DFT results

trigonal PbMn2F6 in P-31m (FM spin arrangement) was studied in LAK, where its highest spin magnetic moment among all atomic sites equals 4.602 μ_B. Within HSE06, cubic perovskite TlNiF3 is found to have a highest spin magnetic moment among all atomic sites of 1.800 μ_B. monoclinic C4H8CuN2O4 in P21/c (external pressure of 2 GPa) was studied in MVS, where its highest spin magnetic moment among all atomic sites equals 0.610 μ_B. cubic Cs2RuF6 in Fm-3m was studied in LDA, where its highest spin magnetic moment among all atomic sites equals 1.439 μ_B. Within PBEsol, trigonal CsScMnI6 in P312 is found to have a highest spin magnetic moment among all atomic sites of 4.311 μ_B. Within r2SCAN, monoclinic V2Nb2O7 in C2/m is found to have a highest spin magnetic moment among all atomic sites of 2.516 μ_B. tetragonal Bi2MnAlO6 in P4/mmm was studied in HSEsol, where its highest spin magnetic moment among all atomic sites equals 3.780 μ_B. tetragonal DyCu2Ga2 in I4/mmm was studied in PBEsol, where its highest spin magnetic moment among all atomic sites equals 4.668 μ_B. Within TASK, CoPtBr6 in C2/m (spins alternating (001) planes) is found to have a highest spin magnetic moment among all atomic sites of 2.643 μ_B. PtMn in P4/mmm (+3% biaxial strain in the (100) plane) was studied in HSE03, where its highest spin magnetic moment among all atomic sites equals 4.319 μ_B. When unstrained PtMn (P4/mmm) is measured, the ordered moment is 4.3 μB (powder, for Mn, 295 K, neutron diffraction). Sc3Co2Zn in P4/mmm was studied in PBEsol (remark: doubtful), where its highest spin magnetic moment among all atomic sites equals 0.303 μ_B. orthorhombic FeBi3O7 in C2221 was studied in HSE06 (remark: not the ground state), where its highest spin magnetic moment among all atomic sites equals 3.522 μ_B. Within r2SCAN, cubic CrPt7 in Fm-3m is found to have a highest spin magnetic moment among all atomic sites of 3.463 μ_B, a Poisson's ratio νH in the Hill approximation of 0.374, a longitudinal wave speed cL in a polycrystal of 4.230 km s⁻¹, a transverse wave speed cT in a polycrystalline solid of 1.900 km s⁻¹ and a Debye temperature ΘD from the average sound velocity of 257.9 K. KFeO6I in P312 (at 5 GPa) was studied in MS2, where its highest spin magnetic moment among all atomic sites equals 1.628 μ_B. trigonal MnRe2O8 in P-3m1 (ε_biax = +1.5% in the (0001) plane) was studied in PBEsol (remark: not the ground state), where its highest spin magnetic moment among all atomic sites equals 4.674 μ_B. Within HSE06, trigonal SrMnF6 in P312 (fixed CaMnF6 cell) is found to have a highest spin magnetic moment among all atomic sites of 2.861 μ_B. trigonal VZr3Se5Te3 in P3m1 (fixed VPt3Se5Te3 cell) was studied in HSE06, where its highest spin magnetic moment among all atomic sites equals 1.944 μ_B. Sr3RuO6 in C2/m was studied in HSE06, where its highest spin magnetic moment among all atomic sites equals 1.452 μ_B. trigonal Cs2LiCrH6 in P-3m1 (spins antiparallel between neighbouring (10-11) planes) was studied in vdW-DF2, where its highest spin magnetic moment among all atomic sites equals 2.674 μ_B. Within HSE06, Ag2CoSiTe4 in I-42m (+2.4% biaxial strain in the (001) plane) is found to have a highest spin magnetic moment among all atomic sites of 2.522 μ_B. Within MGGAC, Ti2Hf2O7 in C2/m (on the lattice of Lu2Hf2O7) is found to have a highest spin magnetic moment among all atomic sites of 0.927 μ_B. tetragonal NpBr4 in I41/amd (ε_biax = +0.75% in the (100) plane) was studied in HSE06, where its highest spin magnetic moment among all atomic sites equals 3.183 μ_B. Within BEEF-vdW, orthorhombic Mg2MnSe3 in Imm2 (external pressure of 4 GPa) is found to have a highest spin magnetic moment among all atomic sites of 4.235 μ_B. Within HSE06, orthorhombic NiTiO3 in Pnma is found to have a highest spin magnetic moment among all atomic sites of 1.726 μ_B. Experiment gives NiTiO3 (R-3) an ordered moment of 2.3 μB (for Ni, neutron diffraction).